Calculated properties

Zn2NI (Pnma); r2SCAN+rVV10; volume 19.5 Å³ per atom
CdSnO3 (Pnma); r2SCAN+rVV10; volume 12.0 Å³ per atom
Tl2CuIrCl6 (R3); r2SCAN+rVV10; volume 23.8 Å³ per atom
BaPt (P63/mmc); r2SCAN; volume 30.5 Å³ per atom; vs observed: volume 30.01 Å³/atom (293 K, diffraction)
ScCo2SiC (Cmcm); r2SCAN; volume 11.9 Å³ per atom
ThSnF8 (Pmm2); r2SCAN+rVV10; volume 15.1 Å³ per atom
RaCu (R-3m); r2SCAN+rVV10; volume 36.8 Å³ per atom
sodium zirconium chloride (Na2ZrCl6) (R-3); r2SCAN+rVV10; volume 25.5 Å³ per atom
La3SbS3 (Cc); r2SCAN; volume 26.5 Å³ per atom
Ag3InF6 (P21/c); r2SCAN; volume 14.8 Å³ per atom
Rb6K2Nb2O9 (P-1); LDA; volume 20.4 Å³ per atom
CaZnP2O7 (C2); r2SCAN; volume 11.6 Å³ per atom